Formula  Symmetry  measured  Method  Bulk modulus K [GPa]
tetragonal TiNbV  P4/nmm  -  PBEsol  152
monoclinic BeZn2CdSeTe3  Cm  -  PBEsol  51
scheelite-type YAsO4  -  bulk modulus = 149 GPa (powder, 295 K, synchrotron XRD in a diamond-anvil cell)  PBEsol  156
tetragonal YScVAsO8  I-4m2  -  PET-OMat-S+D3(BJ) (machine-learned potential)  138
rhombohedral AgCu8  R-3  -  EAM (force field)  143
monoclinic Rh3Cu7  C2/m  -  PBEsol  201
tetragonal Ta3Ti3In2  I4mm  -  PBEsol  137
AlGaO2  Imm2  -  r2SCAN  116
cubic Sr2RuH6  Fm-3m  -  LDA  57
W4Se5Te3  P3m1  -  MACE-MPA-0+D3(BJ) (machine-learned potential)  56
La2PdN2  I4/mmm  -  r2SCAN  117
K2SeSO8  P1  -  r2SCAN  20